Benchmark for Na2BO2(OH) (Pnma)

Volume: calculated: DFT-r2SCAN 10.42 Å³/atom; the RPA on the volume (on PBEsol's orbitals) 10.59 Å³/atom | expt.: 10.67 Å³/atom (diffraction)